Calculated properties

crystal, space group, method, average volume per atom [Å3/atom], experiment
K₄TeO₅, I4, DFT (r2SCAN), 17.9, -
B20 MnSi, P213, DFT (r2SCAN), 11.8, volume = 11.84 Å³/atom (diffraction)